1. Ga₃AlAs₂Sb₂ (Cmm2): GGA-PBEsol lowest zone-centre optic mode frequency (negative when imaginary) 57.26 cm-1, lattice thermal conductivity at 300 K, averaged over x, y and z 21.25 W/m·K, mean phonon thermal conductivity κph at 300 K, excluding phonon-isotope scattering 21.57 W/m·K
2. CaRuCu₂ (R3m): HSE density of states within about 0.2 eV of the Fermi energy 0.404 states/eV per atom, average Fermi velocity 4.283 10⁵ m/s
3. WVN (C2/m): BLYP density of states within about 0.2 eV of the Fermi energy 0.614 states/eV per atom
4. Ba₂AuO₂Br (R3̄m): BEEF-vdW Hill-averaged shear modulus GH 13.45 GPa, Hill-averaged Young's modulus 36.00 GPa, elastic stiffness constant C11 60.78 GPa, elastic stiffness constant C12 31.78 GPa, elastic stiffness constant C13 23.11 GPa
5. C₃Si₇ (Imm2): PET-MAD-S 1.6 (machine-learned potential) average volume per atom 14.1 Å³/atom
6. Cr₂Mn₃Al (P4/mmm), at 20 gigapascals: GGA-PBEsol lowest zone-centre optic mode frequency (negative when imaginary) 147.3 cm-1
7. Cu₂AlBiO₆ (R3): OFR2 (remark: doubtful: it includes the strain energy of another functional's geometry) formation enthalpy -1.23 eV per atom
8. Ti₆Ru₂Zn₃Cd (I4mm): r²SCAN density of states within about 0.4 eV of the Fermi energy 0.634 states/eV per atom, Hill-averaged shear modulus GH 68.36 GPa, Hill-averaged Young's modulus 177.3 GPa, Γ-point frequency of the computational cell's topmost phonon branch 305.8 cm-1, energy relative to the composition-weighted average of Ti₃RuZn₂ and Ti₃RuCd₂ in their P4/mmm forms 22.94 meV per atom, Poisson's ratio (Hill) 0.297
9. TeS₂ (tellurium disulfide) (P4₁2₁2): GGA-PBEsol (remark: without LO-TO splitting) highest Γ-point phonon frequency 330 cm-1
10. Au3BiTe4 (C2/m), on the lattice of Ag3BiTe4: PET-OMAD-S (machine-learned potential) lowest zone-centre optic mode frequency (negative when imaginary) -46.31 cm-1
11. Al3BN2P2 (P-4m2), +1.6% biaxial strain in the (001) plane: PET-OMat-S+D3(BJ) (machine-learned potential) average volume per atom 12.9 Å³/atom
12. WCrSi₂C₄ (P3m1): GGA-PBEsol average volume per atom 10.9 Å³/atom
13. Sn2SiS3Se3 (P3m1): LDA computed minimum direct band gap 0.827 eV
14. CsKNa₂Te₂ (P4mm), (110) biaxial strain, ε = -1.2%: DD-RSH-CAM computed band gap 3.52 eV
15. CsK2InCl6 (R3): B3PW91 computed minimum direct band gap 5.612 eV
16. Zr₄CN (I4̄m2): AM05 density of states within about 0.2 eV of the Fermi energy 0.558 states/eV per atom
17. BeCu₂SnTe₄ (I4̄): optB86b-vdW average volume per atom 27.2 Å³/atom
18. CsCd4P3 (P4/mmm): GGA-PBEsol elastic Debye temperature θD 203.0 K
19. RaInO₆I (P312): LDA average volume per atom 16.2 Å³/atom
20. Lu2N (R-3m): rVV10 density of states within about 0.2 eV of the Fermi energy 0.617 states/eV per atom, average Fermi velocity 3.729 10⁵ m/s
21. AgAu₂In (P4/mmm): r²SCAN computed band gap 0.00 eV
22. MgCdHg2SeTe3 (Cm): WC (remark: doubtful: it includes the strain energy of another functional's geometry) energy relative to the composition-weighted average of MgCd₃SeTe₃ and MgHg₃SeTe₃ in their Cm forms -2.149 meV per atom
23. TaGe₂ (tantalum digermanide) (I4/mmm): LDA average volume per atom 15.5 Å³/atom [measured: TaGe2 (P6222): volume = 15.79 Å³/atom (diffraction)]
24. BeCdGe2Bi4 (I-4): HSE average volume per atom 31.2 Å³/atom
25. Ba₂ScVO₆ (Fm3̄m): r²SCAN length of lattice vector a 8.056 Å, volumetric mass density 5.926 g/cc, mean nearest-neighbor separation 2.114 Å
26. SrInBi (P3m1): r2SCAN+D3(BJ) computed band gap 0.27 eV
27. Mg₂BiN (R3̄m): r²SCAN density of states within about 0.2 eV of the Fermi energy 0.099 states/eV per atom
28. CaAu2GeS4 (I222): GGA-PBEsol (remark: doubtful: it relaxed to a cell whose proportions differ from the given one's by over 8%; without LO-TO splitting) highest Γ-point phonon frequency 371 cm-1
29. WRuCo₂ (P4/mmm): HSE12s elastic stiffness constant C13 208.6 GPa, elastic stiffness constant C33 531.6 GPa, elastic stiffness constant C44 235.2 GPa, Poisson's ratio (Hill) 0.251, polycrystalline longitudinal sound velocity 6.475 km s⁻¹, shear sound speed (polycrystalline) 3.736 km s⁻¹
30. BaY2Ag3 (P4/mmm): PET-OMat-S (machine-learned potential) bulk modulus B0 45 GPa
31. CaMgHfZrN₄ (P2/m): r²SCAN formation enthalpy -1.67 eV per atom
32. Mn₅Fe (Cmmm): SevenNet-0 (machine-learned potential) lowest zone-centre optic mode frequency (negative when imaginary) 97.98 cm-1